ordered Pd$_3$Al$_{0.5}$In$_{0.5}$ (Fm$\bar{3}$m), 1 + 1 superlattice by GGA-PBEsol -> bulk modulus 182 GPa
CoF2 (P42/mnm) by TPSS -> magnetic moment 1.00 μB per atom
Sc4Au2TlCd (P4/mmm), 1 + 1 superlattice by HSE -> density of states within about 0.4 eV of the Fermi level 0.522 states/eV per atom
ordered Sn$_{0.125}$Ge$_{0.125}$Si$_{0.75}$ (I$\bar{4}$), 3 + 3 superlattice by GGA-PBEsol -> volume 21.9 Å³ per atom
CaPbCu4O6 (P21/m), 2 + 2 superlattice by GGA-PBEsol -> formation energy -1.04 eV per atom
C15 ZrV$_2$ (Fd$\bar{3}$m) by PET-MAD-S 1.6 (machine-learned potential) -> volume 16.7 Å³ per atom; vs experimental value: volume 17.01 Å³/atom (diffraction)
Co$_2$PdNi$_3$ (P3m1) by GGA-PBEsol -> density 9.867 g/cm³, mean distance to the nearest neighbour 2.454 Å, lattice constant a 2.524 Å, lattice constant c 12.21 Å, mean distance from Pd to its 12 nearest neighbours 2.571 Å
Mn4Co2SnSi (P-4m2), 1 + 1 superlattice by MACE-MPA-0 (machine-learned potential) -> shear modulus (Hill average) 69.23 GPa, Young's modulus (Hill average) 175.9 GPa, Poisson's ratio (Hill average) 0.270, longitudinal speed of sound in a polycrystal 5.185 km/s, transverse speed of sound in a polycrystal 2.909 km/s, elastic Debye temperature 417.6 K